Computed values

* RbNaO (P4/nmm): r²SCAN+rVV10 with independent particles and HSE06's gap electronic permittivity by independent particles 3.01, Abbe number 24.8, spread of the onset of absorption between polarisations 0.12 eV, absorption coefficient at 589 nm 0.00 per μm
* Na4AgAuBi2 (P-6m2): r²SCAN+rVV10 volume 26.2 Å³/atom
* YRh2B2 (I4/mmm): DFT (r2SCAN) volume 13.7 Å³/atom
* Cs2Ni3Se4 (Fmmm): r²SCAN+rVV10 calculated band gap 0.84 eV
* Ca5Sn3 (I4/mcm): DFT (r2SCAN) density 3.61 g/cm³, energy above competing phases 6 meV/atom, cohesive energy 3.28 eV/atom, states at Fermi level 0.25 per eV per atom
* potassium dichloroiodate(I) (KICl2) (P63/mmc): DFT (r2SCAN) calculated Kane energy of the transition across the least direct gap 0.00 eV
* PdIBr (P21/c): r²SCAN+rVV10 calculated band gap 0.82 eV
* ZnAsS3 (C2/m): vdW-DF3-opt2 net moment 0.00 μB/atom
* WBeB (P63/mmc): DFT-PBEsol bulk modulus 287 GPa
* ZnSb2 (P43212): hybrid DFT (HSE06) calculated band gap 0.65 eV
* SrLa2ON2 (P3m1): r²SCAN+rVV10 calculated least direct gap 1.46 eV
* Li2SbBr4 (I4/mmm): r²SCAN+rVV10 volume 26.4 Å³/atom
* NaLaNi3As3O (P4/nmm): DFT (r2SCAN) spin polarisation of the current, negative for the minority spin 0.0 %, lowest plasma frequency of any direction 0.22 eV, highest plasma frequency of any direction 4.65 eV, resistivity times mean free path 15.4 10⁻¹⁶ Ω m², resistivity times mean free path, along the best axis 10.3 10⁻¹⁶ Ω m², root-mean-square Fermi velocity 4.29 10⁵ m/s
* sodium hexafluorohafnate (Na2HfF6) (P-31m): r²SCAN, of the electrons alone, at long wavelengths refractive index 1.416, birefringence 0.005
* KZn2Bi2 (I4/mmm): r²SCAN+rVV10 width of the clear window above the lowest plasmon 0.00 eV, width of the hyperbolic range of photon energy 1.26 eV, chroma C* 18, lightness L* 59, redness a* -2, yellowness b* -18
* Ca2SbI (I41/amd): rev-vdW-DF2 net moment 0.00 μB/atom
* MgSc2O4 (Imma): DFT (r2SCAN) volume 11.8 Å³/atom
* La4RuS3 (Pm-3m): DFT (r2SCAN) net moment 0.00 μB/atom
* KBa2NH2 (R-3m): DFT (r2SCAN) volume 22.8 Å³/atom
* SrMg2Pd3 (P6/mmm): a learned potential, on a structure that the potential relaxed and DFT didn't volume by a learned potential, on a structure that it relaxed and DFT didn't 19.48 Å³ per atom, formation energy by a learned potential, on a structure that it relaxed and DFT didn't -0.626 eV per atom, energy above rivals by a learned potential, on a structure that it relaxed and DFT didn't 79 meV per atom
* pre-perovskite PTO: hybrid DFT (HSE06) volume 14.8 Å³/atom; vs lab value: volume = 14.65 Å³/atom (293 K, diffraction)
* Na2TiBr6 (P-31m): r²SCAN+rVV10 net moment 0.00 μB/atom
* HgIn2Se2 (P-6m2), gap: HSE06, wavelength: 589, thickness: 500: r²SCAN with spin-orbit coupling, by independent particles and with the shift to HSE06's gap, at long wavelengths long-wave refractive index by independent particles with spin-orbit coupling 2.78, long-wave birefringence by independent particles with spin-orbit coupling 0.273
* gallium(III) oxide (Ga2O3) (P-3m1): DFT (r2SCAN) mean electron mass 0.34 m_e; vs lab value: Ga2O3 (β, C2/m): electron mass = 0.28 m_e